Within HSE12, Hf2S in P63/mmc is found to have a calculated band-gap energy of 0.00 eV.
Within GW (G0W0@r2SCAN), MgIn2Se4 in I422, tetragonal is found to have a calculated band-gap energy of 0.77 eV.
Within WC, Pb3Ge5 in Amm2, orthorhombic is found to have a calculated band-gap energy of 0.00 eV.
Within DFT (PBEsol), ScCuTe2 in P-421m, tetragonal is found to have a calculated band-gap energy of 0.28 eV.
Within DFT (PBEsol), SrMgCd2Zn2 in P-3m1, trigonal is found to have a calculated band-gap energy of 0.00 eV.
SrAgLiGe2 in I-4m2, tetragonal was studied in HSE06 hybrid DFT, where its calculated band-gap energy equals 0.00 eV.
HfSnSSe3 in P3m1, trigonal (1 GPa) was studied in TASK, where its calculated band-gap energy equals 1.05 eV.
Y2ZrScSn4 in Cm, monoclinic was studied in HSE06 hybrid DFT, where its calculated band-gap energy equals 0.00 eV.
Zr4CN3 in R-3m was studied in r2SCAN+SOC, where its calculated band-gap energy equals 0.00 eV.
Within HSE06 hybrid DFT, AgMnO2 in C2/m (-1% biaxial strain in the (100) plane) (remark: not the ground state) is found to have a calculated band-gap energy of 1.95 eV. Experimentally, unstrained AgMnO2 (C2/m) has a band gap of 1.43 eV (powder, indirect optical transition).
Within HSE06 hybrid DFT, Hf3Zn2In in P4/mmm, tetragonal (uniaxially strained by +1% along [001], zero transverse strain) is found to have a calculated band-gap energy of 0.00 eV.
Within HSE06 hybrid DFT, Ni3Zn2Al in Cmmm, orthorhombic is found to have a calculated band-gap energy of 0.00 eV.
Within AK13, Cs2AuAs in Cmcm, orthorhombic is found to have a calculated band-gap energy of 1.85 eV.
Sc2Hf2O7 in C2/m, monoclinic (same cell size and shape as In2Hf2O7) was studied in SCAN, where its calculated band-gap energy equals 4.81 eV.
SrLa2Se2F4 in I4/mmm, tetragonal was studied in vdW-DF2, where its calculated band-gap energy equals 1.76 eV.
La3Zn2Ga in P4/mmm (+1.5% biaxial strain in the (100) plane) was studied in HSE06 hybrid DFT, where its calculated band-gap energy equals 0.00 eV.
Within PBEsol+DMFT, CaScNi2As2 in P-3m1, trigonal is found to have a calculated band-gap energy of 0.00 eV.
MgSnO2 in I4mm, tetragonal was studied in r2SCAN meta-GGA, where its calculated band-gap energy equals 2.40 eV.
BaSrHgP2 in Cmc21 was studied in DFT-LDA, where its calculated band-gap energy equals 0.30 eV.
MgHg4S4Se in R3m was studied in EV93, where its calculated band-gap energy equals 0.41 eV.
Within r2SCAN meta-GGA, V3Se in Pm-3n is found to have a calculated band-gap energy of 0.00 eV.
Within HSE06 hybrid DFT, NaGaSiO4 in I-4 is found to have a calculated band-gap energy of 5.95 eV.
Ti2Si3 in Fdd2, orthorhombic was studied in r2SCAN meta-GGA, where its calculated band-gap energy equals 0.00 eV.
Ga4PAsSb2 in Pmm2, orthorhombic was studied in mTASK, where its calculated band-gap energy equals 1.03 eV.